formula, space group, system, functional, remark, result, experimental value
ZrTiW, Imma, -, PET-OMat-S (machine-learned potential), -, lowest optical phonon at the zone centre (negative if imaginary) 85.73 cm⁻¹, -
HfTiMnPt, P4mm, -, r²SCAN, -, density 12.69 g/cm³; mean distance to the nearest neighbour 2.683 Å; lattice constant a 3.181 Å; lattice constant c 6.160 Å; mean distance from the Pt site to its 14 nearest neighbours 2.935 Å, -
h-ScN, P63/mmc, -, HSE06, -, theoretical smallest direct gap 2.280 eV, "ScN (rock-salt, Fm-3m): smallest direct gap = 2.1 eV"
S, "Cmme, orthorhombic", under an applied pressure of 2 GPa, HSE06+D3, -, theoretical band gap 1.5 eV, "S (native sulfur, Fddd) at ambient pressure: band gap = 2.6 eV (approximate)"
Sc2Co5NiB4, Cmmm, -, PBEsol, -, density of states within about 0.4 eV of the Fermi level 0.522 states/eV per atom; shear modulus (Hill average) 144.9 GPa; Young's modulus (Hill average) 361.7 GPa; highest zone-centre vibration of the computed cell 737.2 cm⁻¹; Poisson's ratio (Hill average) 0.248; longitudinal speed of sound in a polycrystal 8.000 km/s, -
B2 BaTe, -, -, PBEsol, -, volume 36 Å³/atom, BaTe (Fm-3m): volume = 42.62 Å³/atom (diffraction)
SnTe, "P63/mmc, hexagonal", -, HSE06, -, theoretical smallest direct gap 0.669 eV, "SnTe (NaCl type, Fm-3m): band gap = 0.18 eV (at L)"
Cu2ZnSnSeSTe2, "Cm, monoclinic", -, r²SCAN, -, density 5.646 g/cm³; mean distance to the nearest neighbour 2.421 Å; lattice constant a 8.198 Å; lattice constant b 8.329 Å; lattice constant c 7.126 Å; β of the conventional cell 125.0 °, -
ordered Cd0.5Hg0.25Mg0.25Te, "Pmm2, orthorhombic", -, HISS, -, transverse speed of sound in a polycrystal 1.648 km/s; elastic Debye temperature 169.2 K, -
Cu2CdVS2Se2, "Fmm2, orthorhombic", -, r²SCAN, without LO-TO splitting, highest zone-center phonon frequency 395 cm-1, -
wurtzite MgSe, -, (10-10)-plane biaxial strain: +1.2%, r²SCAN, -, volume 26 Å³/atom, -
HfPt2Au, "I4/mmm, tetragonal", "(001) biaxial strain, ε_∥ = +1%, ε_⊥ = 0", r²SCAN, -, mean distance to the nearest neighbour 2.877 Å; shortest distance from Au to its first shell of neighbours 2.877 Å; longest distance from Au to its first shell of neighbours 2.904 Å, -
BP, "P-6m2, hexagonal", uniaxial [1-100] strain of -2%, rVV10, without LO-TO splitting, highest zone-center phonon frequency 990 cm-1, "unstrained BP (zinc blende, F-43m): highest zone-centre phonon = 794 cm⁻¹ (300 K, Raman scattering)"
ordered In0.5Al0.5Se, "C2/c, monoclinic", -, PET-MAD-S 1.6 (machine-learned potential), without LO-TO splitting, highest zone-center phonon frequency 426 cm-1, -
ordered HgSe0.25Te0.75, "P3m1, trigonal", -, r²SCAN, -, density 7.711 g/cm³; mean distance to the nearest neighbour 2.783 Å; lattice constant a 4.578 Å; lattice constant c 15.00 Å; mean distance from the Se site to its 4 nearest neighbours 2.736 Å, -
HZnOF, Pnma, -, HSE06, -, theoretical band gap 4.8 eV, "HZnOF (Pna21): optical gap = 3.25 eV (298 K, indirect transition assumed, UV-Vis Tauc plot)"
Fe5Si, "Cmmm, orthorhombic", -, PBEsol, doubtful: it relaxed to a cell whose proportions differ from the given one's by over 8%, lowest optical phonon at the zone centre (negative if imaginary) 132.4 cm⁻¹, -
ordered Cd0.75Zn0.25Se0.75Te0.25, "Cm, monoclinic", uniaxial [100] strain of +0.75%, MGGAC, -, theoretical smallest direct gap 1.621 eV, -
Sr2CaS3, P-3m1, -, LDA, doubtful: it includes the strain energy of another functional's geometry, formation energy -2.3 eV/atom, -
ordered K2S0.5Se0.5, "R-3m, rhombohedral", -, PBEsol, -, bulk modulus 19 GPa, -
CaCdO2, "R-3m, rhombohedral", -, mTASK, -, hole mass (harmonic mean over directions) 0.846 m_e, -
ordered Sn0.5Ge0.25Si0.25, "Pmm2, orthorhombic", -, r2SCAN+D3(BJ), -, volume 28 Å³/atom, -
VGe2, "I4/mmm, tetragonal", -, mBEEF, -, density of states within about 0.2 eV of the Fermi level 0.417 states/eV per atom; mean Fermi velocity 5.021 10⁵ m/s, -
ordered InAs0.75Sb0.25, "R3m, rhombohedral", (0001)-plane biaxial strain: -1%, r²SCAN, without LO-TO splitting, highest zone-center phonon frequency 222 cm-1, -